When LaMn₂Ge₂ in I4/mmm (antiferromagnetic order between adjacent (001) planes) is calculated with GGA-PBE, the electronic density of states near the Fermi level (within about 0.4 eV) is 0.606 states/eV per atom and the largest local spin magnetic moment μ_spin is 2.440 μ_B. In the lab, LaMn2Ge2 (I4/mmm) shows an ordered moment of 3.13 μB (for Mn, roughly, the total of in-plane spiral and ferromagnetic components, at 28 K, by neutron diffraction, on a powder).
We ran MACE-MPA-0+D3(BJ) (machine-learned potential) on Pb₃HfTi₂O₉ in P4/mmm and found that its lowest ω_opt(Γ) (< 0 if imaginary) is -182.9 1/cm.
We ran rev-vdW-DF2 on Li₇Pb₂ in Cmmm and found that its electronic density of states near the Fermi level (within about 0.4 eV) is 0.209 states/eV per atom.
When MgCrB₃O₇ in Cmme is calculated with r²SCAN, the largest local spin magnetic moment μ_spin is 2.900 μ_B.
When CoAs in Pnma ((001) plane strained biaxially by -3%) is calculated with GGA-PBE, the d_max from As to its first coordination shell is 2.523 Å and the strain component in the direction normal to (001) is 3.343 %.
We ran r²SCAN on tetragonal CaTiO3 in I4/mcm (+2.4% biaxial strain in the (001) plane) and found that its lattice constant a is 5.501 Å, its c is 7.684 Å, its ρ_calc is 3.883 g/cc, its average nearest-neighbour interatomic distance is 2.055 Å, its shortest bond length from Ti to its first coordination sphere is 1.921 Å and its d_max from Ti to its first coordination shell is 1.987 Å. Measurements on unstrained CaTiO3 (perovskite, Pnma) find a density of 4 g/cm³ (specific gravity). Measurements on unstrained CaTiO3 (tetragonal, I4/mcm) find a = 5.498, c = 7.783 Å (high-temperature phase, between 1498 and 1634 K).
When WMoS₃Se in P3m1 is calculated with r²SCAN+rVV10, the calculated minimum direct band gap is 1.650 eV.
We ran GGA-PBE on Ta₅NbC₆ in P6̄ and found that its atomic volume is 12.2 Å³/atom.
We ran WC on TiNbN₂ in P6̄m2 and found that its electronic density of states near the Fermi level (within about 0.2 eV) is 0.634 states/eV per atom, its mean magnitude of the group velocity on the Fermi surface is 2.430 10⁵ m/s and its largest local spin magnetic moment μ_spin is 0.001 μ_B.
We ran r²SCAN on Cu₂CdSnO₄ in P3̄m1 (remark: doubtful: the average over energy may be far from the value at the Fermi level itself, and can even change the other way) and found that its electronic density of states near the Fermi level (within about 0.2 eV) is 0.551 states/eV per atom.
When Au₂BrF in I4₁md is calculated with PBE+D3(BJ), the Debye temperature (elastic) is 91.31 K.
We ran rev-vdW-DF2 on Mg₂CdGeO₄ in P4mm and found that its electron effective mass is 0.52 m0.
We ran GGA-PBEsol on SnGe₂Te₃ in I4/mmm (remark: doubtful: the gap is so narrow that the bands may be crossed or inverted) and found that its calculated minimum direct band gap is 0.108 eV.
When NiCl2 in P-3m1 is calculated with MACE-MPA-0 (machine-learned potential) (remark: doubtful: it includes the strain energy of another functional's geometry), the ΔE (vs. R3̄m phase) is 7.38 meV per atom.
We ran GGA-PBEsol on YLuSi₂O₇ in C2/m and found that its calculated E_gap is 4.70 eV.
When In2S3 in R-3c is calculated with PBEsol+D3 (remark: doubtful: it includes the strain energy of another functional's geometry), the formation energy is -0.74 eV atom⁻¹. When In2S3 (I41/amd) is measured, the formation enthalpy is -355.6 kJ/mol (298 K).
We ran r²SCAN on BaSnO₂Te in P4/mmm and found that its calculated E_gap is 0.00 eV.
When YbGeP2 in P3m1 (at 2 GPa) is calculated with r²SCAN (remark: doubtful), the electronic density of states near the Fermi level (within about 0.2 eV) is 0.322 states/eV per atom.
We ran LDA on SiSn in R3̄m and found that its atomic volume is 25.7 Å³/atom.
When Pt₄Pd in R3̄m is calculated with EAM (force field), the atomic volume is 14.9 Å³/atom.
We ran GGA-PBEsol on Ge₇Si in Pmm2 ((100) plane strained biaxially by -3%) and found that its d_max from Si to its first coordination shell is 2.404 Å and its strain component in the direction normal to (100) is 1.811 %.
We ran HSE06 on a 2D form of Ge₂MoCrTe₆ and found that its largest local spin magnetic moment μ_spin is 3.495 μ_B.
When LaFe₂Ge₂ in I4/mmm is calculated with RPBE, the electronic density of states near the Fermi level (within about 0.2 eV) is 0.842 states/eV per atom.
When PbSiSe3 in R3m is calculated with rev-vdW-DF2, the lattice constant a is 3.663 Å, the c is 32.63 Å, the ρ_calc is 6.204 g/cc, the average nearest-neighbour interatomic distance is 2.634 Å, the shortest bond length from Se to its first coordination sphere is 2.535 Å and the d_max from Se to its first coordination shell is 2.773 Å.
We ran LDA on InAlO₃ in Pm3̄m and found that its ρ_calc is 6.501 g/cc, its average nearest-neighbour interatomic distance is 1.974 Å, its lattice constant a is 3.646 Å and its ⟨d⟩ from the In site to its 12 NNs is 2.578 Å.
When a 2D form of AsI₃ (in-plane strain: +1%, biaxial) is calculated with PET-OMat-S (machine-learned potential), the E_strained − E_unstrained is 0.799 meV per atom and the average in-plane stress (tensile positive) is 0.216 N/m.
When Bi₅SbSe₄Te₅ in P3m1 is calculated with PBEsol+D3(BJ) (remark: doubtful: it includes the strain energy of another functional's geometry), the formation energy is -0.22 eV atom⁻¹.
When MoIr in R3̄m is calculated with r²SCAN, the electronic density of states near the Fermi level (within about 0.2 eV) is 0.769 states/eV per atom and the mean magnitude of the group velocity on the Fermi surface is 6.563 10⁵ m/s.
When ReO3-type WO₃ (-2% strain applied along the [001] axis) is calculated with GW (G₀W₀@LDA), the calculated minimum direct band gap is 2.389 eV. In the lab, unstrained WO3 (P21/c) shows a smallest direct gap of 3.5 eV (direct optical gap, photoelectrochemical).
When Ag₅NiSn₂ in Pmm2 is calculated with GGA-PBEsol, the K0 is 110 GPa.
We ran PET-OMAD-S (machine-learned potential) on Sn₂ZnSe₃ in P3̄m1 (remark: without LO-TO splitting) and found that its ω_max(Γ) is 167 1/cm.
When cubic perovskite CsPbBr₃ (pressurized to 2 GPa) is calculated with GW (G₀W₀@PBE), the calculated E_gap is 2.25 eV.